{"formula": "MgZn4Se5", "sg": "#160", "xc": "DFT (PBEsol)", "volume [Å³ per atom]": 23.1}
{"formula": "GdGa3B4O12", "sg": "#155", "xc": "DFT (PBE)", "volume [Å³ per atom]": 10.0}
{"formula": "K6Na3MnSb4", "sg": "#194", "xc": "DFT (PBE)", "volume [Å³ per atom]": 34.6}
{"formula": "SnSi2", "sg": "P-3m1", "xc": "DFT (r2SCAN)", "volume [Å³ per atom]": 24.3}
{"formula": "In3AlGa2P3As3", "sg": "#157", "case": "+1% isotropic strain within the (0001) plane", "xc": "DFT (PBE)", "volume [Å³ per atom]": 25.4}
{"formula": "Pb3S2Se", "sg": "#71", "case": "ε_[100] = -0.75%, uniaxial", "xc": "PET-MAD-S 1.6 (machine-learned potential)", "volume [Å³ per atom]": 27.6}
{"formula": "NbMoRu6", "sg": "#123", "case": "+3% isotropic strain within the (001) plane", "xc": "DFT (PBE)", "volume [Å³ per atom]": 14.9}
{"formula": "rutile-type CaBr2", "sg": "#136", "case": "at 3 GPa", "xc": "MACE-MPA-0 (machine-learned potential)", "volume [Å³ per atom]": 31.4, "expt.": "CaBr2 (Pnnm) at ambient pressure: volume 32.74 Å³/atom (diffraction)"}
{"formula": "β-cristobalite SiO2", "sg": "#227", "xc": "rigid-ion Morse (force field)", "volume [Å³ per atom]": 17.0, "expt.": "volume 15.04 Å³/atom (diffraction)"}
{"formula": "In3GaTeSe3", "sg": "#156", "case": "+1.2% isotropic strain within the (0001) plane", "xc": "PET-OMat-S+D3(BJ) (machine-learned potential)", "volume [Å³ per atom]": 29.8}
{"formula": "BaMoSe4", "sg": "#88", "xc": "WC", "volume [Å³ per atom]": 30.5}
{"formula": "Zn4SiIBr3", "sg": "P-43m", "xc": "DFT (PBE)", "volume [Å³ per atom]": 30.1}
{"formula": "B1 MgO", "case": "ε_[111] = +1.5%, uniaxial", "xc": "PBEsol+D3(BJ)", "volume [Å³ per atom]": 9.4, "expt.": "unstrained MgO (Fm-3m): volume 9.35 Å³/atom (300 K, diffraction)"}
{"formula": "Au4NF", "sg": "#215", "case": "at 10 GPa", "xc": "DFT (PBEsol)", "remark": "doubtful", "volume [Å³ per atom]": 17.0}
{"formula": "cubic BAs", "sg": "F-43m", "xc": "DFT (PBEsol)", "volume [Å³ per atom]": 13.6, "expt.": "volume 13.63 Å³/atom (diffraction)"}
{"formula": "In8Te2Se3S3", "sg": "#6", "case": "+1% isotropic strain within the (001) plane", "xc": "PBE+D3(BJ)", "volume [Å³ per atom]": 29.9}